First-principles data

* CuNaSe (Cmme), +2% biaxial strain in the (001) plane: MACE-MPA-0 (machine-learned potential) (remark: doubtful: it relaxed to a cell whose proportions differ from the given one's by over 8%) volume 25.4 Å³/atom; vs observed: unstrained CuNaSe (P4/nmm): volume 19.11 Å³/atom (diffraction)
* inverse Heusler CoMn2Ge, +2.4% uniaxial strain along [110]: PBEsol (remark: doubtful) volume 11.4 Å³/atom
* Sc2O3 (Pbca), +3.6% biaxial strain in the (100) plane: r2SCAN volume 12.0 Å³/atom; vs observed: unstrained Sc2O3 (Ia-3): volume 11.96 Å³/atom (diffraction)
* HgZnTe2 (P2_1/m): rev-vdW-DF2 volume 31.4 Å³/atom